Calculated properties

Al<sub>2</sub>GaN<sub>3</sub> [I4/mmm, #139] / PBEsol0 / calculated smallest direct gap: 5.646 eV; vs measured: Al2GaN3 (alloy, P63mc): band gap = 4.87 eV (film, optical transmittance and reflectance)
AlGa<sub>5</sub>P<sub>6</sub> [Cm, #8], uniaxial strain ε = -3% along [010] / PBE+D3 / hole mass (harmonic mean over directions): 0.234 m_e
ZrTi3Si8 [Amm2], +1.6% uniaxial strain along [010] / PBEsol / volume: 15 Å³/atom
Ni2GeO4 [Fd-3m], -0.75% biaxial strain in the (001) plane / rigid-ion Morse (force field) / energy relative to the unstrained cell: 1.022 meV/atom / mean in-plane stress, positive in tension: -2.180 GPa
NbO<sub>4</sub>V [P-42<sub>1</sub>m, #113] / LAK / largest spin moment on one atom: 1.789 μB
Na3B2V3O12 [P31m] / PBE+U / energy of formation: -2.4 eV/atom
Sc3C2Br [P-3m1], on the lattice of Sc3C2Cl / r2SCAN (remark: doubtful) / hole mass (harmonic mean over directions): 0.662 m_e
CrBr2 [C2/m], at 1.5 GPa / LDA (remark: not the ground state; doubtful: it relaxed to a cell whose proportions differ from the given one's by over 8%) / net moment: 1.3 μB/atom
KLaO<sub>6</sub>Sn<sub>2</sub> [Fm-3m, #225] / PBE (remark: doubtful: it includes the strain energy of another functional's geometry) / energy of formation: -2.0 eV/atom
Sc3In2Al3N8 [Cm], Cm order with 50% unlike pairs / HSEsol / calculated smallest direct gap: 2.824 eV
alpha-H<sub>2</sub>LiN / PBE+D3(BJ) / hole mass (harmonic mean over directions): 4.180 m_e
Ni2AlO4 [Fd-3m] / PBE+U / lattice constant a: 8.213 Å
BIn<sub>5</sub>N<sub>6</sub> [P31m, #157] / r2SCAN+D3(BJ)-ATM / energy of formation: -0.2 eV/atom
platinum silicide (PtSi) [Fm-3m, #225], P = 12 GPa / PET-MAD-S 1.6 (machine-learned potential) / volume: 15 Å³/atom; vs measured: PtSi (Pnma) at ambient pressure: volume = 14.95 Å³/atom (diffraction)
MgGeSi2N4 [I-4] / MACE-MPA-0 (machine-learned potential) / lowest optical phonon at the zone centre (negative if imaginary): 69.24 cm⁻¹
ordered In<sub>0.5</sub>Al<sub>0.5</sub>Sn<sub>2</sub>As [P-6m2, #187] / SevenNet-0 (machine-learned potential) / energy of formation: 0.0 eV/atom